DFT results

Y<sub>6</sub>Sb<sub>5</sub>Te (space group C2/m, monoclinic) by r2SCAN+rVV10 => unscreened plasma energy of free electrons 3.13 eV, lowest plasmon 0.81 eV, width of clear window above plasmon 0.15 eV, sunlight absorbed by an opaque piece 62 %, daylight through a 10 nm film 35 %, width of hyperbolic range 0.00 eV
Heusler SnZrCo<sub>2</sub> (space group Fm-3m, cubic) by r2SCAN => net magnetic moment 0.50 μB per atom [observed: saturation moment per atom 0.41 μB]
ZrPt2Ag (space group P4/mmm) by r2SCAN => colour CIELAB (L*) 78, colour CIELAB (a*) -6, colour CIELAB (b*) 3, colour CIELAB (C*) 7
Sn<sub>4</sub>AuK<sub>3</sub> (space group Pmmn, orthorhombic) by r2SCAN => mean electron effective mass 0.36 electron masses
BaSbO<sub>2</sub>Cl (space group Cmcm, orthorhombic) by r2SCAN => electrons per atom (filled shells, O 2p) 5.1, band centre from the valence band top (filled shells, O 2p) -3.00 eV, electrons per atom (filled shells, Cl 3p) 5.8, band centre from the valence band top (filled shells, Cl 3p) -2.67 eV
BaMgRhSi (space group P4/nmm) by r2SCAN => unscreened plasma energy of free electrons 3.77 eV, least unscreened plasma energy over polarisations 1.34 eV, lowest plasmon 10.21 eV, plasmonic quality −ε1/ε2 at 633 nm 0.38, sunlight absorbed by an opaque piece 43 %, daylight through a 10 nm film 47 %
MoNpCdO<sub>6</sub> (space group P4<sub>2</sub>nm, tetragonal) by r2SCAN+U => site moments (Np) 1.36 μB, site moments (Mo) 1.00 μB
AlIr<sub>2</sub>Fe<sub>4</sub>Si (space group P-4m2, tetragonal), 193Ir Mössbauer spectrum by r2SCAN => isomer shift against Ir metal (Ir) 0.43 mm/s